Computed values

formula & space group & case & functional & average volume per atom [Å3/atom] & observed \\
\hline
SnTi$_{2}$Sr$_{2}$BaO$_{9}$ & #156 & under biaxial strain of +2% in the (11$\bar{2}$0) plane & GGA-PBE & 13.4 & - \\
ordered Si$_{0.5}$Ge$_{0.5}$ & #156 & pressure: 3 GPa & GFN1-xTB (tight binding) & 22.3 & - \\
PtCo2Ni & P3m1 & - & GGA-PBEsol & 11.9 & - \\
YBCO (YBa2Cu3O7) & - & +1% uniaxial strain along [100] & MACE-MPA-0 (machine-learned potential) & 13.8 & unstrained YBa2Cu3O7 (Pmmm): volume 13.25 Å³/atom (diffraction) \\
VTaO$_{5}$ & #107 & pressure: 12 GPa & GGA-PBE & 15.9 & VTaO5 (Pnma) at ambient pressure: volume 16.19 Å³/atom (diffraction) \\
TaRuS4 & P21/c & - & GGA-PBE & 17.0 & - \\
TaNb3O8 & Pmmm & +0.5% biaxial strain in the (001) plane & r²SCAN & 11.9 & - \\
ordered In$_{0.625}$Ga$_{0.375}$N & #81 & under biaxial strain of +1% in the (001) plane & PET-OMAD-S (machine-learned potential) & 13.9 & - \\
MgP2Cr2O10 & P1 & - & GGA-PBE & 11.3 & - \\
ordered Sc$_{0.75}$Al$_{0.25}$N & #47 & - & GGA-PBEsol & 10.5 & - \\
InBN$_{2}$ & #146 & pressure: 10 GPa & PBE+D3(BJ) & 11.2 & - \\
rutile MoO$_{2}$ & #136 & - & r2SCAN+D3(BJ) & 11.4 & volume 11.02 Å³/atom (diffraction) \\
Pt3Zn3Sn2 & P-6m2 & +3% biaxial strain in the (0001) plane & PET-OMat-S (machine-learned potential) & 17.7 & - \\
IrPbPAs & #156 & under biaxial strain of +2% in the (0001) plane & PET-OMat-S (machine-learned potential) & 25.0 & - \\
NbHf$_{2}$TiO$_{8}$ & #3 & uniaxial strain ε = -1.5% along [010] & MACE-MPA-0 (machine-learned potential) & 13.4 & - \\
B2 ScAg & Pm-3m & - & GGA-PBEsol & 19.4 & volume 19.86 Å³/atom (diffraction) \\